DFT results

## Li$_{5}$Fe$_{3}$Zr$_{2}$Ti$_{2}$O$_{15}$ (No. 15)
HSE06 results
theoretical band gap: 3.15 eV

## GeTeSe (No. 15)
r²SCAN+rVV10 results
theoretical band gap: 0.93 eV

## Ca2LaYMg2Ta2O12 (P1)
evGW0 results
theoretical band gap: 7.17 eV

## Ge$_{2}$ON$_{2}$ (No. 12)
HSE06 results
theoretical band gap: 2.39 eV

## LiScO$_{2}$ (No. 62)
HSE06 results
theoretical band gap: 5.89 eV

## Bi$_{2}$B$_{6}$O$_{9}$ (No. 150)
HSE06 results
theoretical band gap: 1.09 eV

## Li$_{2}$BaSiO$_{4}$ (No. 185)
r²SCAN results
theoretical band gap: 5.32 eV

## Zn$_{3}$MoO$_{6}$ (No. 157)
HSE06 results
theoretical band gap: 4.28 eV

## BaMn$_{2}$P$_{2}$ (No. 139)
HSE06 results
theoretical band gap: 0.98 eV

## Li$_{2}$IrTeSe$_{5}$ (No. 19)
r²SCAN results
theoretical band gap: 0.00 eV

## delafossite-type CuTaN$_{2}$
r²SCAN results
theoretical band gap: 0.75 eV
experiment: optical gap 1.5 eV (powder, diffuse reflectance)

## La$_{3}$B$_{2}$ (No. 12)
r²SCAN results
theoretical band gap: 0.00 eV

## ZrN$_{2}$O$_{5}$ (No. 2)
HSE06+D3 results
theoretical band gap: 4.20 eV

## β-Ti$_{2}$Se
r²SCAN results
theoretical band gap: 0.00 eV

## CuPtS$_{2}$ (No. 115)
r²SCAN+rVV10 results
theoretical band gap: 0.00 eV

## RbAuBr3 (C2/m)
HSE06 results
theoretical band gap: 0.76 eV

## NaAlTe2 (I-42d)
HSE06 results
theoretical band gap: 3.09 eV

## ordered Mg$_{0.5}$Cd$_{0.5}$O (No. 166)
HSE06 results
theoretical band gap: 2.93 eV

## Sr2FeRuO6 (P1)
HSE06 results
theoretical band gap: 2.36 eV

## MgSO$_{3}$·5H$_{2}$O (No. 8)
HSE06 results
theoretical band gap: 6.09 eV

## K2Ba2OTe2 (I4/mmm)
HSE06 results
theoretical band gap: 3.21 eV

## Nb$_{12}$CrGa$_{5}$C$_{6}$ (No. 189)
r²SCAN results
theoretical band gap: 0.00 eV

## CuTe$_{2}$Cl (No. 64)
HSE06 results
theoretical band gap: 1.43 eV
experiment: CuTe2Cl (P21/c): optical gap 1.2 eV (single crystal, 298 K, spectral reflectance)

## K$_{2}$SiAs$_{2}$ (No. 72)
r²SCAN+rVV10 results
theoretical band gap: 1.30 eV

## BaSm2CuO5 (P4/mbm)
HSE06 results
remark: 4f levels left out
theoretical band gap: 3.77 eV

## NiPd$_{2}$F$_{6}$ (No. 14)
r²SCAN+U results
theoretical band gap: 1.76 eV

## Mn$_{2}$VTe$_{5}$ (No. 61)
r²SCAN+rVV10 results
theoretical band gap: 0.61 eV

## CoF$_{3}$ (No. 140)
r²SCAN+U results
theoretical band gap: 2.45 eV

## PtAu$_{2}$O$_{5}$ (No. 55), spin-paired calculation
r²SCAN results
theoretical band gap: 0.00 eV

## HfFeSi$_{3}$ (No. 187)
r²SCAN results
theoretical band gap: 0.00 eV

## CuCoO(AsO4) (Pnma)
r²SCAN+U+rVV10 results
theoretical band gap: 1.32 eV

## Sc$_{4}$ZrO$_{2}$N$_{4}$ (No. 12)
HSE06 results
theoretical band gap: 1.94 eV